First-principles data

Within r²SCAN+rVV10, against HSE06's band edges, N substituting for O (NO) in K3OCl [Pnma] is found to have a defect's deepest level, from the nearer band edge of 0.75 eV, a defect's donor level, below the conduction-band bottom of 1.67 eV and a dopant's acceptor level above the valence-band top of 2.40 eV.

NiBaN [P42/mmc] was studied in r²SCAN+rVV10, where its net moment equals 0.05 μB/atom.

fcc scandium dihydride(111) was studied in r²SCAN+rVV10, where its surface energy equals 1.05 J/m2.

The (331) surface of YO [Fm-3m] was studied in r²SCAN+rVV10, where its work function equals 3.23 eV.

Rh3Tb2Si5 [C2/c] was studied in r²SCAN, where its density equals 7.82 g/cm³, its energy above competing phases equals -29 meV/atom and its states at Fermi level equals 0.38 per eV per atom.

Li-doped (10^17.3 cm⁻³) ZnSe alloyed with 11% ZnTe and grown at 1000 °C with an anion share of 0.8 was studied in r²SCAN, where its log10 of the holes per cm³ equals 17.82, its acceptor level equals 0.0779 eV, its log10 of the solubility per cm³ equals 20.55 and its supersaturation equals -1.15 eV.

Within r²SCAN+rVV10, averaged at 300 K, Cu2PbSiS4 [P3121] is found to have a mean hole mass of 1.37 mₑ.

Within r²SCAN, NiMgF6 [R-3] is found to have an energy of formation of -2.50 eV/atom.

RbCu6Sb2 [R-3m] was studied in r²SCAN, where its net moment equals 0.00 μB/atom.

Within r²SCAN, Pd9TcCAs [Pmmm] is found to have a largest atomic moment of 1.02 μB, a magnetisation of 0.00 T, a size of the spin polarisation at Fermi level of 0.0 % and a lead of parallel spins over the best other order of -7.4 meV per magnetic atom.

In the lab, BaIr2P2 (I4/mmm) shows a volume of 19.58 Å³/atom (diffraction). BaIr2P2 [I4/mmm] was studied in r²SCAN, where its volume equals 20.0 Å³/atom.

CuInSe2 grown at 600 °C (anion share 0.9, Cu share 0.8) with P at a doping level of 10^18 cm⁻³ was studied in r²SCAN (remark: in holes, at the solubility limit), where its log10 of the doping limit per cm³ equals 20.98.

Pt2Ca5As [I4/mcm] was studied in r²SCAN, where its energy of formation equals -0.98 eV/atom.

Within r²SCAN, Ba2Pt [R-3m] is found to have an energy of formation of -0.73 eV/atom.

CuThAsP(102) [P4/nmm] was studied in r²SCAN, where its adsorption energy of whole NH3 in r2SCAN equals -1.05 eV.

Mo2O5Cl2 [P-1] was studied in r²SCAN+U+rVV10, where its density equals 3.76 g/cm³ and its energy above competing phases equals 38 meV/atom.